* gold (C2/m): GGA-PBEsol average volume per atom 17.0 A^3/atom [experiment: Au (Fm-3m): volume = 16.88 Å³/atom (293 K, diffraction)]